Calculated properties

Ga₇P₂As₅ (space group R3m); GFN1-xTB (tight binding) (remark: without LO-TO splitting); top optical phonon 328 cm⁻¹
Zn₂CdMgS₄ (space group P3m1), -0.75% uniaxial strain along [11-20]; PBE+D3(BJ)+U; volume 21 Å³ per atom
BiSb₂S₃ (space group P3m1); HSE06 hybrid DFT; calculated band gap 0.2 eV
MoSSe (space group P3̄m1); rev-vdW-DF2 (remark: without LO-TO splitting); top optical phonon 429 cm⁻¹ [expt.: MoSSe (Janus 2H-type monolayer, P3m1): highest zone-centre phonon = 441 cm⁻¹ (monolayer, 298 K, Raman)]
calcium nitride bromide (space group R3̄m), +1.5% biaxial strain in the (0001) plane; GGA-PBEsol; lattice constant a 3.717 Å; lattice constant c 20.27 Å; density 3.575 g/cm³; mean distance to the nearest neighbour 2.608 Å; shortest distance from Br to its first shell of neighbours 3.059 Å; longest distance from Br to its first shell of neighbours 3.059 Å [expt.: unstrained Ca2NBr (R-3m): a = 3.717, c = 21.558 Å]
Ga₂BSb₃ (space group P3m1); PET-MAD-S 1.6 (machine-learned potential); volume 25 Å³ per atom
Pt2Ni2SiGe3 (space group Pm), +2% biaxial strain in the (001) plane; MACE-MPA-0 (machine-learned potential); energy relative to the unstrained cell 6.958 meV/atom; mean in-plane stress, positive in tension 3.662 GPa
SnCSi2O8 (space group C2); PBE+D3(BJ); hole mass (harmonic mean over directions) 3.279 m_e
Sn₃As₂ (space group Pn3̄m); r2SCAN meta-GGA (remark: doubtful: the k-mesh, or the interpolation on it, may be too coarse); density of states within about 0.2 eV of the Fermi level 0.267 states/eV per atom
PtSnSe₄ (space group P2/m); rev-vdW-DF2; volume 23 Å³ per atom
bcc tin; GGA-PBE; volume 28 Å³ per atom [expt.: Sn (I41/amd): volume = 27.06 Å³/atom (298 K, diffraction)]
FeMn₂Ge (space group Ama2), -1.5% uniaxial strain along [001]; GGA-PBE; longest distance from Mn to its first shell of neighbours 2.674 Å; mean transverse strain 0.429 %